First-principles data

| crystal | symmetry | method | result | experiment |
|---|---|---|---|---|
| monoclinic NaSbS2 | #15 | DFT-HSE06 | calculated least direct gap 1.68 eV; density 3.52 g/cm³; energy above competing phases -48 meV/atom | NaSbS2 (alloy, Fm-3m): smallest direct gap = 2.0 eV (film, optical absorption); NaSbS2 (β, NaCl type, high-temperature modification, Fm-3m): density = 3.54 g/cm³ (directly measured, not X-ray density) |
| Cs2LiVO4 | Cmc21 | r²SCAN+rVV10 | change of the mean refractive index with pressure 15.73 10⁻³ per GPa; largest acousto-optic figure of merit for longitudinal sound 11.81 10⁻¹⁵ s³/kg; largest Brillouin figure n⁷p²/ρv 194 10⁻⁹ m² s/kg | - |
| cubic ordered BaHf0.5Ti0.5O3 | #225 | DFT-r2SCAN | calculated band gap 2.90 eV | BaHf0.5Ti0.5O3 (alloy, amorphous): optical gap = 4.6 eV (film, direct allowed transition fit, spectroscopic ellipsometry) |
| rhombohedral KBrO3 | #160 | DFT-r2SCAN | density 3.27 g/cm³; energy above competing phases 195 meV/atom | density = 3270 kg/m³, or 3.27 g/cm³ (291 K) |